* Rh2O3 (R-3c): r²SCAN theoretical smallest direct gap 1.144 eV; vs experiment: Rh2O3 (III, Pbca): band gap = 1.2 eV
* MgO (Pm-3n), (001) surface, 9.4 Å film: r²SCAN theoretical smallest direct gap 1.104 eV; vs experiment: bulk MgO (magnesia, Fm-3m): band gap = 7.8 eV
* tetragonal SiS<sub>2</sub> (I-42d): PBE+D3 theoretical smallest direct gap 3.207 eV
* zinc-blende InSb (F-43m), (110) surface, 6.9 Å film: GGA-PBEsol (remark: doubtful: the gap is so narrow that the bands may be crossed or inverted) theoretical smallest direct gap 0.798 eV; vs experiment: bulk InSb (sphalerite, F-43m): band gap = 0.18 eV (at Γ)
* Sn<sub>2</sub>SSe (Amm2), two-dimensional (2D) nanosheet, 3 monolayers: GLLB-SC (remark: doubtful) theoretical smallest direct gap 1.365 eV
* (11-20)-oriented In<sub>2</sub>NP surface (P3m1), thickness t = 7.8 Å: PBE+D3 theoretical smallest direct gap 0.696 eV
* (11-20)-oriented MgZnSe<sub>2</sub> surface (P3m1), thickness t = 4.1 Å: GGA-PBE theoretical smallest direct gap 2.934 eV
* (100)-oriented SnSi<sub>3</sub> surface (Pmn2<sub>1</sub>), H-passivated thin film, t = 8.1 Å: GGA-PBEsol theoretical smallest direct gap 1.065 eV
* (11-20)-oriented Na<sub>2</sub>ClBr surface (R-3m), thickness t = 10.4 Å: GGA-PBEsol theoretical smallest direct gap 3.801 eV
* In<sub>3</sub>Ga<sub>2</sub>P<sub>3</sub>As<sub>2</sub> (Imm2): PBE0 theoretical smallest direct gap 2.014 eV
* YTaO4 (I-4m2), (100) surface, 4.0 Å film: GGA-PBEsol theoretical smallest direct gap 4.689 eV; vs experiment: bulk YTaO4 (C2/c): optical gap = 5.0 eV (single crystal, absorption edge from Tauc plots of polarized transmittance)
* Ge<sub>2</sub>SSe (P2<sub>1</sub>/m), two-dimensional (2D) nanosheet, 2 monolayers: WC theoretical smallest direct gap 1.332 eV; vs experiment: bulk Ge2SSe (alloy, Pnma): smallest direct gap = 1.38 eV (polarised absorption and photoreflectance)
* T2-MgAl2C2 (P-3m1): HSE06@PBE theoretical smallest direct gap 3.850 eV
* (11-20)-oriented SrFCl surface (P6<sub>3</sub>/mmc), thickness t = 6.2 Å: HSE06@PBE theoretical smallest direct gap 6.166 eV
* (11-20)-oriented α-LiGaO<sub>2</sub> surface, thickness t = 5.8 Å: HSE06@PBE theoretical smallest direct gap 4.177 eV; vs experiment: bulk LiGaO2 (Pna21): band gap = 5.6 eV (powder, optical band gap)
* GeSb<sub>2</sub>S<sub>2</sub>Te<sub>2</sub> (R3m): GGA-PBEsol theoretical smallest direct gap 0.736 eV